Calculated properties

Calculations on marcasite-type RuSb₂ with vdW-DF-cx yield a lattice constant a of 5.971 Å, a unit-cell parameter b of 6.684 Å and a c of 3.185 Å. In the lab, it shows a = 5.951, b = 6.674, c = 3.179 Å (diffraction, on the paper's own axes). Calculations on MgBr2 [P-3m1] with optB86b-vdW yield a lattice constant a of 3.841 Å and a c of 6.261 Å. As measured, it has a = 3.815 Å (CdI2 type). With DFT-r2SCAN, we obtain for rocksalt KH a lattice constant a of 5.664 Å. When it is measured, a = 5.708 Å (fcc). With DFT-PBE, we obtain for pyrite-type RhSe₂ a lattice constant a of 6.085 Å. In experiments on RhSe2 (Pa-3), a = 6.002 Å (pyrite). Calculations on TlTaS₃ [Pnma] with r2SCAN-L yield a lattice constant a of 9.349 Å, a unit-cell parameter b of 3.525 Å and a c of 14.501 Å. Measurements on it find a = 9.228, b = 3.503, c = 14.209 Å (diffraction, on the paper's own axes). Calculations on KSi₂P₃ [C2/c] with r2SCANh yield a lattice constant a of 10.167 Å, a unit-cell parameter b of 10.166 Å, a c of 21.119 Å and a crystallographic angle β of 96.93 degrees. Calculations on GdAgGe [P6̄2m] with PBE0 yield a lattice constant a of 7.208 Å and a c of 4.254 Å. Measurements on GdAgGe (P-62m) find a = 7.154, c = 4.237 Å (single crystal, single-crystal X-ray diffraction). Calculations on zinc-blende BeSe [F-43m] with r2SCAN+D3 yield a lattice constant a of 5.133 Å. Experiment gives BeSe (F-43m) a = 5.13 Å (sphalerite).